Within r²SCAN, BiF3 (space group Fm-3m) is found to have a mean atomic volume of 12 Å³ per atom. Experimentally, it has a volume of 12.10 Å³/atom (295 K, diffraction).

Within WC, AgInGeS4 (space group I-4) is found to have a mean atomic volume of 24 Å³ per atom.

HgHfN2 (space group P3m1) was studied in r2SCAN+D3(BJ)-ATM, where its mean atomic volume equals 14 Å³ per atom.

Al5PtNi2 (space group I4/mmm) was studied in r²SCAN, where its mean atomic volume equals 13 Å³ per atom.

Within PET-OMat-S (machine-learned potential), NiW (space group Pm-3m, cubic) is found to have a mean atomic volume of 13 Å³ per atom.

HfMoWN3 (space group Imm2) (at 2.5 GPa) was studied in r²SCAN, where its mean atomic volume equals 11 Å³ per atom.

Within HSE06, BaAu3Ni2 (space group P6/mmm) is found to have a mean atomic volume of 19 Å³ per atom.

CuAlTe2 (space group Pmn21) was studied in PBEsol, where its mean atomic volume equals 27 Å³ per atom.

rammelsbergite (NiAs$_{2}$) (space group Pnnm, orthorhombic) (biaxially strained by +2.25% in the (001) plane) was studied in PET-OMat-S (machine-learned potential), where its mean atomic volume equals 17 Å³ per atom. When unstrained NiAs2 (Pnnm) is measured, the volume is 16.29 Å³/atom (diffraction).

Within PET-MAD-S 1.6 (machine-learned potential), Mg$_{6}$RhPt$_{5}$ (space group Cmmm, orthorhombic) (uniaxial [010] strain of -1.5%) is found to have a mean atomic volume of 15 Å³ per atom.

Within PBEsol, CuAg$_{3}$Zn$_{2}$Si$_{2}$S$_{8}$ (space group P1, triclinic) (uniaxial [010] strain of +2%) is found to have a mean atomic volume of 20 Å³ per atom.

Within PBEsol+SOC, Na$_{2}$ThSb$_{2}$ (space group P-3m1, trigonal) is found to have a mean atomic volume of 31 Å³ per atom.

IrAl$_{8}$ (space group I4/mmm, tetragonal) (under 10 GPa) was studied in PET-OMat-S (machine-learned potential), where its mean atomic volume equals 14 Å³ per atom.

Within r²SCAN, Tl$_{2}$LiAlH$_{6}$ (space group Fm-3m, cubic) is found to have a mean atomic volume of 12 Å³ per atom.

Within GAM, BiInF6 (space group R-3) (remark: doubtful: it relaxed to a cell whose proportions differ from the given one's by over 8%) is found to have a mean atomic volume of 19 Å³ per atom.

Within HSE06, Pt$_{5}$Au (space group P4/mmm, tetragonal) is found to have a mean atomic volume of 16 Å³ per atom.

PtCu$_{5}$Al$_{4}$ (space group P3m1, trigonal) (biaxially strained by -3.6% in the (0001) plane) was studied in HSE06, where its mean atomic volume equals 13 Å³ per atom.

In2GaSb3 (space group C2/c) was studied in r²SCAN, where its mean atomic volume equals 27 Å³ per atom.

orthorhombic SiS$_{2}$ (uniaxial [001] strain of -1%) was studied in r2SCAN+D3(BJ), where its mean atomic volume equals 24 Å³ per atom. As measured, unstrained SiS2 (Ibam) has a volume of 24.96 Å³/atom (diffraction).

RbKLiP (space group P2$_{1}$/m, monoclinic) was studied in SevenNet-l3i5 (machine-learned potential), where its mean atomic volume equals 31 Å³ per atom.

Within PET-OMat-S (machine-learned potential), SbPSe (space group P4/nmm, tetragonal) is found to have a mean atomic volume of 24 Å³ per atom.

Within PET-MAD-S 1.6 (machine-learned potential), CuAg$_{3}$Hg$_{2}$Si$_{2}$S$_{8}$ (space group P1, triclinic) is found to have a mean atomic volume of 22 Å³ per atom.

Within HSE06, pyrite-type SiN$_{2}$ (uniaxial [001] strain of -2.4%) is found to have a mean atomic volume of 7 Å³ per atom.

Within PBEsol, AuAlSTe (space group I2$_{1}$2$_{1}$2$_{1}$, orthorhombic) is found to have a mean atomic volume of 25 Å³ per atom.